Calculated properties

Task: estimate the GGA-PBEsol result for cubic Cd<sub>4</sub>TeS<sub>3</sub> [No. 215].
Answer: calculated band gap 0.63 eV

Task: estimate the MACE-MPA-0 (machine-learned potential) result for tetragonal YInN<sub>2</sub> [No. 123].
Answer: volume 14.0 Å³/atom

Q: What does PBE+U give for Rb2LiCo3F12 [C2/m]?
A: The formation energy is -2.58 eV/atom.

Task: estimate the r²SCAN result for monoclinic Na<sub>3</sub>TlCoO<sub>3</sub> [No. 9].
Answer: largest spin moment on one atom 2.530 μB

Q: What does GGA-PBE give for rhombohedral YSc<sub>2</sub>AlN<sub>4</sub> [No. 160]?
A: The shear modulus (Hill average) is 121.4 GPa, the Young's modulus (Hill average) is 300.8 GPa, the elastic constant C11 is 363.4 GPa, the elastic constant C12 is 120.6 GPa and the elastic constant C13 is 86.78 GPa.

Q: What does GGA-PBEsol give for BaNi2Sb2O8 [R3]?
A: The volume is 14.0 Å³/atom.

Q: What does GGA-PBEsol give for rhombohedral Mg<sub>2</sub>CdZnS<sub>4</sub> [No. 166]?
A: The static dielectric constant is 26.5.

Task: estimate the PET-OMat-S (machine-learned potential) result for rhombohedral PdCoSe<sub>2</sub> [No. 166] (+1.2% biaxial strain in the (0001) plane).
Answer: volume 18.9 Å³/atom

Q: What does PBE+D3(BJ) give for hexagonal WMo<sub>3</sub>S<sub>6</sub>Se<sub>2</sub> [No. 187]?
A: The lattice constant a is 3.180 Å, the lattice constant c is 24.47 Å, the density is 6.368 g/cm³, the mean distance to the nearest neighbour is 2.434 Å, the shortest distance from S to its first shell of neighbours is 2.406 Å and the longest distance from S to its first shell of neighbours is 2.407 Å.

Q: What does GGA-PBEsol give for cubic barium iron niobate [No. 225]?
A: The shear modulus (Hill average) is 58.98 GPa, the Young's modulus (Hill average) is 156.4 GPa, the largest spin moment on one atom is 3.897 μB, the energy relative to the P4/mmm structure is -3.99 meV/atom, the Poisson's ratio (Hill average) is 0.326 and the longitudinal speed of sound in a polycrystal is 5.889 km/s.

Q: What does GGA-PBEsol give for cubic Cd<sub>3</sub>ZnSe<sub>4</sub> [No. 215] (remark: without LO-TO splitting)?
A: The highest zone-center phonon frequency is 198 cm-1.

Q: What does MACE-MPA-0 (machine-learned potential) give for rhombohedral cesium dichloroiodide [No. 166]?
A: The volume is 39.1 Å³/atom.
In experiments on CsICl2 (R-3m), the volume is 35.27 Å³/atom (diffraction).

Task: estimate the r²SCAN result for Ti2NbCo9 [Cmmm] (+1.2% uniaxial strain along [100]).
Answer: longest distance from Nb to its first shell of neighbours 2.549 Å and mean transverse strain -0.313 %

Task: estimate the RPBE result for tetragonal TlAgI<sub>2</sub> [No. 123].
Answer: volume 36.5 Å³/atom
Experimentally, TlAgI2 (I4/mcm) has a volume of 33.30 Å³/atom (diffraction).

Task: estimate the GGA-PBEsol result for RhNiAl2 [P4/mmm] (at 6 GPa).
Answer: calculated band gap 0.00 eV

Q: What does GGA-PBEsol give for cubic ScCo<sub>3</sub>C [No. 221] (remark: doubtful: it includes the strain energy of another functional's geometry)?
A: The formation energy is -0.35 eV/atom.

Q: What does PBE+D3(BJ) give for trigonal In<sub>2</sub>Ga<sub>2</sub>SSe<sub>3</sub> [No. 156]?
A: The hole mass (harmonic mean over directions) is 0.183 m_e, the shear modulus (Hill average) is 17.01 GPa, the Young's modulus (Hill average) is 42.61 GPa, the elastic constant C11 is 75.76 GPa and the elastic constant C12 is 22.72 GPa.

Task: estimate the PET-OMat-S+D3(BJ) (machine-learned potential) result for orthorhombic In<sub>2</sub>Ga<sub>4</sub>AlSb<sub>7</sub> [No. 44].
Answer: shear modulus (Hill average) 25.44 GPa, Young's modulus (Hill average) 64.89 GPa, Poisson's ratio (Hill average) 0.275, Vickers hardness (empirical estimate) 3.842 GPa, longitudinal speed of sound in a polycrystal 3.903 km/s and transverse speed of sound in a polycrystal 2.173 km/s

Task: estimate the PET-OMat-S (machine-learned potential) result for monoclinic Pd<sub>2</sub>Ni<sub>2</sub>GeSi<sub>3</sub> [No. 6].
Answer: bulk modulus 143 GPa

Q: What does r²SCAN give for tetragonal PZT 50/50 [No. 123] (remark: doubtful: it includes the strain energy of another functional's geometry)?
A: The formation energy is -2.64 eV/atom.

Task: estimate the HSE06@PBE result for monoclinic WMo<sub>2</sub>S<sub>6</sub> [No. 8] (+1.5% uniaxial strain along [010], other dimensions held) (remark: doubtful: the k-points may have missed a band edge, or a crossing of bands).
Answer: calculated band gap 1.31 eV

Q: What does GGA-PBEsol give for tetragonal CuMgS<sub>2</sub> [No. 115]?
A: The density of states within about 0.2 eV of the Fermi level is 0.801 states/eV per atom and the mean Fermi velocity is 2.547 10⁵ m/s.

Q: What does GW (G₀W₀@PBE) give for rhombohedral CsO<sub>3</sub>Cl [No. 160] (remark: doubtful: the step to a band edge, which was taken from another method's bands, may not hold here)?
A: The calculated smallest direct gap is 8.658 eV.

Q: What does PBEsol+D3 give for B1 gallium phosphide?
A: The volume is 16.4 Å³/atom.
When GaP (F-43m) is measured, the volume is 20.24 Å³/atom (diffraction).

Q: What does GGA-PBE give for cubic LiIrIn<sub>2</sub> [No. 225]?
A: The calculated band gap is 0.00 eV.

Q: What does MACE-MPA-0+D3(BJ) (machine-learned potential) give for beta-indium monoselenide (-0.8% biaxial strain in the (0001) plane)?
A: The energy relative to the unstrained cell is 1.071 meV/atom and the mean in-plane stress, positive in tension is -0.722 GPa.

Task: estimate the PET-OMAD-S (machine-learned potential) result for orthorhombic Cs<sub>2</sub>HgGeCl<sub>6</sub> [No. 38] (+0.75% uniaxial strain along [001]).
Answer: volume 29.4 Å³/atom

Task: estimate the GW (G₀W₀@PBE) result for tetragonal CaPbZr<sub>2</sub>O<sub>6</sub> [No. 123].
Answer: calculated smallest direct gap 3.417 eV

Task: estimate the MACE-MPA-0 (machine-learned potential) result for orthorhombic LuYNi<sub>2</sub>In [No. 38] (+1% biaxial strain in the (100) plane).
Answer: volume 20.3 Å³/atom

Task: estimate the PBE+U result for monoclinic Na<sub>2</sub>Co<sub>2</sub>O<sub>3</sub> [No. 14].
Answer: lattice constant a 5.874 Å, lattice constant b 5.882 Å, lattice constant c 6.077 Å and β of the conventional cell 119.0 °

Q: What does optB88-vdW give for MoP [P-6m2] (+2.4% biaxial strain in the (0001) plane) (remark: without LO-TO splitting)?
A: The highest zone-center phonon frequency is 381 cm-1.
In experiments on unstrained MoP (P-6m2), the highest zone-centre phonon is 409 cm⁻¹ (single crystal, Raman at room temperature).

Q: What does MACE-MPA-0+D3(BJ) (machine-learned potential) give for monoclinic PbGeSi<sub>2</sub>O<sub>8</sub> [No. 5]?
A: The lowest optical phonon at the zone centre (negative if imaginary) is 69.75 cm⁻¹.